* tetragonal YOF [#129]: HSE06 theoretical band gap 6.67 eV; vs measured: YOF (R-3m): band gap 7.2 eV (powder)
* FeNbS3 [P21/m]: r2SCAN+rVV10 magnetization M 0.00 μ_B/atom